Computed values

formula & symmetry & system & functional & remark & result & expt. \\
\hline
trigonal sodium lithium fluoride (Na2LiF3) & P-3m1, no. 164 & - & PBE & doubtful & lowest Γ-point phonon frequency excluding acoustic modes (imaginary reported as negative) 123.1 1/cm & - \\
NbSb2Se8Ta & - & 2D sheet & PBEsol & - & average nearest-neighbor distance 2.587 Å; thickness d from the bottommost to the topmost atom 3.145 Å; cell parameter a 7.317 Å; b-axis lattice constant 13.56 Å; first-shell ⟨d⟩ at the Se site 3.059 Å & - \\
tetragonal yttrium scandium indium nitride (Y2Sc2InN5) & I4/mmm, no. 139 & -1.6% biaxial strain parallel to (001) & PBEsol & - & E(ε) − E(0) 8.164 meV per atom; average of the two in-plane principal stresses (tension taken as positive) -6.507 GPa & - \\
rhombohedral zirconium oxide (Zr3O) & R32, no. 155 & - & LDA & - & density of states within about 0.4 eV of the Fermi energy 0.633 states/eV per atom & - \\
fcc Ni & - & - & PBE & - & V/N 10.9 Å³/atom & volume 10.94 Å³/atom (diffraction) \\
cubic Be4Se7Te & F-43m, no. 216 & - & r2SCAN & - & E_f -0.35 eV atom⁻¹ & - \\
alpha-BeO & - & +1.6% uniaxial deformation along [0001], cell otherwise fixed & PBEsol+D3(BJ) & - & E(ε) − E(0) 2.813 meV per atom; applied uniaxial stress (σ > 0 for tension) 7.848 GPa & - \\
orthorhombic scandium indium aluminum nitride (ScInAlN3) & Imm2, no. 44 & - & PET-OMat-S (machine-learned potential) & - & E_f -0.86 eV atom⁻¹ & - \\
rock-salt BP & - & - & PBEsol & - & second-order elastic constant C44 56.75 GPa & - \\
rhombohedral cadmium mercury zinc sulfide (CdHgZn3S5) & R3m, no. 160 & -2.25% biaxial strain parallel to (11-20) & LDA & - & m_h* (harmonic average over directions) 0.358 m0; E(ε) − E(0) 7.804 meV per atom; average of the two in-plane principal stresses (tension taken as positive) -2.614 GPa & - \\
hexagonal copper gallium sulfide (CuGaS2) & P63/mmc, no. 194 & - & PBEsol & - & lowest Γ-point phonon frequency excluding acoustic modes (imaginary reported as negative) 22.35 1/cm & - \\
Sc3LaC & Pm-3m & - & MACE-MPA-0 (machine-learned potential) & - & V/N 21.7 Å³/atom & - \\
hexagonal hafnium molybdenum nitride (HfMo2N3) & P-6m2, no. 187 & +1.2% biaxial strain parallel to (0001) & PBEsol & - & V/N 10.6 Å³/atom & - \\
hexagonal Li-Sn compound Li9Sn4 & P63/mmc, no. 194 & +0.8% biaxial strain parallel to (0001) & PET-MAD-S 1.6 (machine-learned potential) & - & V/N 19.2 Å³/atom & - \\
monoclinic GeHfO7Y2 & Cm, no. 8 & - & PBE & - & ρ_calc 6.361 g/cm3; average nearest-neighbor distance 1.986 Å; cell parameter a 26.36 Å; b-axis lattice constant 3.652 Å; c 5.899 Å; β (conventional cell) 95.98 ° & - \\
trigonal Cd2HgSTe2 & P3m1, no. 156 & - & PET-MAD-S 1.6 (machine-learned potential) & - & lowest Γ-point phonon frequency excluding acoustic modes (imaginary reported as negative) 21.40 1/cm & - \\
β-GaN & - & [111] axis strained uniaxially by +2.25% & MACE-MPA-0+D3(BJ) (machine-learned potential) & - & E(ε) − E(0) 6.190 meV per atom; applied uniaxial stress (σ > 0 for tension) 7.780 GPa & - \\
monoclinic Al3Ga2NP4 & Cm, no. 8 & - & revPBE+D3 & - & calculated lowest direct bandgap 1.210 eV & - \\
9R-BaGeO3 & R-3m, no. 166 & - & MACE-MPA-0 (machine-learned potential) & - & bulk modulus K 102 GPa & - \\
monoclinic scandium gallium aluminum nitride (ScGaAl6N8) & Pm, no. 6 & - & PET-OMAD-S (machine-learned potential) & - & lowest Γ-point phonon frequency excluding acoustic modes (imaginary reported as negative) 126.5 1/cm & - \\
Ni2MnHg & Fm-3m & on the lattice of Ni2MnIn & PET-OMat-S (machine-learned potential) & without LO-TO splitting & ω_max(Γ) 213 1/cm & - \\
NaAgO & I4/mmm & - & LDA & - & V/N 16.0 Å³/atom & volume 17.43 Å³/atom (diffraction) \\
4H-CSi & P63mc, no. 186 & - & r2SCAN & - & ρ_calc 3.225 g/cm3; average nearest-neighbor distance 1.884 Å; cell parameter a 3.077 Å; c 10.07 Å; d_min(Si–any atom) 1.883 Å & density 3.21 g/cm³ (4-layer polytype, ceramic, sintered, mixed 4H/6H, powder with 0.6 wt% O), a = 3.07 Å (4H, 300 K) \\
Th2FeS5 & C2/c & no spin & HSE06 & - & calculated energy band gap 1.77 eV & - \\